At the DFT-PBEsol level, Mn2NiO3 (space group P-3m1) shows a volume of 10 Å³/atom.

According to PET-OMat-S+D3(BJ) (machine-learned potential), ordered InSe0.25S0.75 (space group P3m1, no. 156) has a volume of 27 Å³/atom.

At the DFT-PBEsol level, Hf2CoNi3Si4 (space group C222, no. 21) shows a volume of 13 Å³/atom.

At the PET-OMat-S (machine-learned potential) level, Al5GaN6 (space group P31m, no. 157) (-4.5% uniaxial strain along [0001]) shows a volume of 11 Å³/atom.

According to DFT-PBEsol, ordered Hf0.5Zr0.25Ti0.25Se2 (space group I-42m, no. 121) has a volume of 23 Å³/atom.

At the WC level, dinickel germanide (space group P6_3/mmc, no. 194) (+2% biaxial strain in the (0001) plane) shows a volume of 12 Å³/atom.

At the DFT-PBE level, Mn2FeCo (space group P4mm, no. 99) (+0.75% biaxial strain in the (110) plane) shows a volume of 12 Å³/atom.

At the DFT (LDA) level, ZrTe2 (space group P-3m1) (+1.5% biaxial strain in the (0001) plane) shows a volume of 28 Å³/atom.

According to DFT-PBE, NaCuO (space group F-43m) has a volume of 13 Å³/atom. In the lab, NaCuO (I4/m) shows a volume of 15.31 Å³/atom (diffraction).

At the DFT-r2SCAN level, ordered Sn0.5Ge0.5 (space group F-43m, no. 216) shows a volume of 29 Å³/atom.

At the non-SCC DFTB (tight binding) level, silicon dicarbide (space group P-3m1, no. 164) (+0.5% biaxial strain in the (0001) plane) shows a volume of 9 Å³/atom.

At the DFT (LDA) level, GaAl2Sb3 (space group P3m1, no. 156) shows a volume of 28 Å³/atom.